Computed values

We ran HSE06@PBE on CdZnS2 (R3m, no. 160) and found that its theoretical band gap is 2.37 eV. We ran r²SCAN+rVV10 on wurtzite indium mononitride and found that its volume is 15.5 Å³/atom. Experimentally, InN (P63mc) has a volume of 15.39 Å³/atom (diffraction). When PbMg2I6 (R3m) is calculated with MACE-MPA-0+D3(BJ) (machine-learned potential), the shear modulus (Hill average) is 9.14 GPa, the Young's modulus (Hill average) is 23.18 GPa, the elastic constant C11 is 39.29 GPa, the elastic constant C12 is 14.31 GPa, the elastic constant C13 is 7.35 GPa and the elastic constant C33 is 21.93 GPa. When B2NSb (P3m1, no. 156) (under 2 GPa pressure) is calculated with LDA, the volume is 12.0 Å³/atom. We ran MACE-MPA-0 (machine-learned potential) on lithium bismuthate (R-3c, no. 167) ((0001) in-plane biaxial strain of -2%) and found that its energy relative to the unstrained cell is 6.258 meV/atom and its mean in-plane stress, positive in tension is -4.091 GPa. When TiCo2Al2 (I4/mmm, no. 139) ((001) in-plane biaxial strain of -1%) is calculated with GGA-PBE, the density of states within about 0.2 eV of the Fermi level is 0.830 states/eV per atom, the spin polarisation near the Fermi level is -18.05 %, the largest spin moment on one atom is 1.320 μB, the energy relative to the unstrained cell is 0.793 meV/atom and the mean in-plane stress, positive in tension is -1.101 GPa. When Ti3SnO8 (R-3, no. 148) is calculated with PET-OMat-S (machine-learned potential), the volume is 10.2 Å³/atom. When Cu3Au-type VPt3 is calculated with GGA-PBEsol, the net magnetic moment is 0.31 μB/atom. When it is measured, the saturation moment per atom is 0.025 μB (4.2 K, high-field magnetization to 150 kOe). We ran SevenNet-0 (machine-learned potential) on SrMgDySbO6 (F-43m, no. 216) (remark: without LO-TO splitting) and found that its highest zone-center phonon frequency is 827 cm-1. We ran HSE on BaCaTi2O6 (P4/mmm, no. 123) and found that its theoretical band gap is 3.23 eV. When HfSnO4 (Cmmm, no. 65) ((001) in-plane biaxial strain of +0.8%) is calculated with GGA-PBEsol, the lattice constant a is 6.828 Å, the lattice constant b is 6.879 Å, the lattice constant c is 3.178 Å, the density is 8.034 g/cm³, the mean distance to the nearest neighbour is 2.075 Å and the shortest distance from Sn to its first shell of neighbours is 2.082 Å. We ran GGA-PBE on CuAu-ordered InGaSb2 ((110) in-plane biaxial strain of -1.5%) and found that its energy relative to the unstrained cell is 3.026 meV/atom and its mean in-plane stress, positive in tension is -0.987 GPa. When PbCdSe2 (P-6m2, no. 187) is calculated with r²SCAN+rVV10, the formation energy is -0.40 eV/atom. When NiAs-type magnesium telluride (P63/mmc, no. 194) (under biaxial strain of +2% in the (10-10) plane, other dimensions fixed) is calculated with GGA-PBEsol, the static dielectric constant is 21.8. Experiment gives unstrained MgTe (β, wurtzite, P63mc) a static permittivity of 6.1. We ran PET-MAD-S 1.6 (machine-learned potential) on Ga2AlPAs2 (I-4m2, no. 119) (remark: without LO-TO splitting) and found that its highest zone-center phonon frequency is 387 cm-1. When TiTaAg2 (P2/m) is calculated with EAM (force field) (remark: without LO-TO splitting), the highest zone-center phonon frequency is 224 cm-1. When Cd4SSeTe2 (Pm) (-3% biaxial strain in the (001) plane) is calculated with Stillinger-Weber (force field), the lowest optical phonon at the zone centre (negative if imaginary) is 59.42 cm⁻¹. When Mg4GeSiO8 (P3m1) (+2.25% biaxial strain in the (10-10) plane, other dimensions held) is calculated with GGA-PBEsol (remark: doubtful), the energy relative to the unstrained cell is 9.447 meV/atom. When HfVTi2O8 (Cmm2) is calculated with GGA-PBEsol, the volume is 10.7 Å³/atom. When Pb2SnHf3O9 (P-3m1, no. 164) is calculated with r²SCAN (remark: doubtful), the formation energy is -2.66 eV/atom. We ran PET-OMat-S (machine-learned potential) on AgCuSnBi (P3m1) and found that its bulk modulus is 55 GPa. We ran EAM (force field) on CuAl3 (Pm-3m, no. 221) and found that its elastic Debye temperature is 578.1 K. We ran HSE on CuPt-ordered In2PAs (under biaxial strain of +3% in the (10-10) plane, other dimensions fixed) and found that its theoretical smallest direct gap is 0.348 eV. When SnSiO4 (Pmma) is calculated with GGA-PBE, the volume is 22.6 Å³/atom.